Simulation summary

- HfMo3N4 (P-3m1): SevenNet-0 (machine-learned potential) bulk modulus 355 GPa
- Ba2SrTi3O9 (Pm): rigid-ion Morse (force field) (remark: doubtful) bulk modulus 164 GPa
- SiGeO4 (Cmmm): MACE-MPA-0 (machine-learned potential) bulk modulus 246 GPa
- TiNbC2 (P4/mmm): GGA-PBE bulk modulus 278 GPa
- β-dimagnesium silicide: CHGNet 0.3.0 (machine-learned potential) bulk modulus 57 GPa [measured: bulk modulus 55 GPa]
- copper: CHGNet 0.3.0 (machine-learned potential) bulk modulus 171 GPa [measured: bulk modulus 137 GPa (300 K)]
- ScYAlN3 (P3m1): GGA-PBEsol bulk modulus 203 GPa
- BaSrHfPbO6 (P42/mmc): MACE-MPA-0 (machine-learned potential) bulk modulus 135 GPa
- Hg2SSe (P-4m2): SevenNet-0 (machine-learned potential) bulk modulus 44 GPa
- calcium difluoride (Fm-3m): SCAN bulk modulus 96 GPa [measured: bulk modulus 82 GPa]
- LiBaGaF6 (P312): PET-MAD-S 1.6 (machine-learned potential) bulk modulus 54 GPa
- Al8P5As3 (Pm): SevenNet-0+D3(BJ) (machine-learned potential) bulk modulus 89 GPa
- Fe2Co2Pt (I4mm): MACE-MPA-0 (machine-learned potential) (remark: doubtful: it relaxed to a cell whose proportions differ from the given one's by over 8%) bulk modulus 203 GPa
- In2NP (P-4m2): PET-MAD-S 1.6 (machine-learned potential) bulk modulus 93 GPa
- alpha-MgCl2 (R-3m): PET-OMAD-S+D3(BJ) (machine-learned potential) bulk modulus 26 GPa
- Lu3Mn3Ga2Si (P-6): PET-OMat-S (machine-learned potential) bulk modulus 80 GPa
- titanium(III) nitride, on the lattice of VN: GGA-PBEsol bulk modulus 443 GPa [measured: unstrained TiN (rock-salt, Fm-3m): bulk modulus 318 GPa]
- Mg4Zn3O7 (R-3m), R-3m order with 43% unlike pairs: rigid-ion Morse (force field) bulk modulus 177 GPa
- PdIn4 (C2/m): PET-OMat-S (machine-learned potential) bulk modulus 35 GPa
- YSc3GaN5 (R3m): MACE-MPA-0+D3(BJ) (machine-learned potential) bulk modulus 198 GPa
- CsCl-type LiHg: PET-OMAD-S (machine-learned potential) bulk modulus 38 GPa
- CsGeClI2 (P4/mmm): r2SCAN meta-GGA bulk modulus 23 GPa
- WTiSSe3 (P3m1): GFN1-xTB (tight binding) bulk modulus 54 GPa
- TlGaAlSb3 (Imm2): SevenNet-0 (machine-learned potential) bulk modulus 43 GPa
- Ni6InAs (P4/mmm): MACE-MPA-0 (machine-learned potential) bulk modulus 174 GPa
- HfGeSi2O8 (Pmmm): PET-OMat-S (machine-learned potential) bulk modulus 224 GPa
- NaFeAsO4 (Pnma): SevenNet-0 (machine-learned potential) (remark: not the ground state) bulk modulus 67 GPa
- CsCl-type AgZn: CHGNet 0.3.0 (machine-learned potential) bulk modulus 84 GPa
- YScAl2O6 (P-3m1): MACE-MPA-0+D3(BJ) (machine-learned potential) bulk modulus 181 GPa
- Sc3Al2InN6 (P-1), P-1 order with 43% unlike pairs: PET-OMAD-S (machine-learned potential) bulk modulus 198 GPa
- In5P2As3 (Imm2): GGA-PBE bulk modulus 52 GPa
- wurtzite GaSb (P63mc): GGA-PBEsol bulk modulus 46 GPa [measured: GaSb (F-43m): bulk modulus 57 GPa]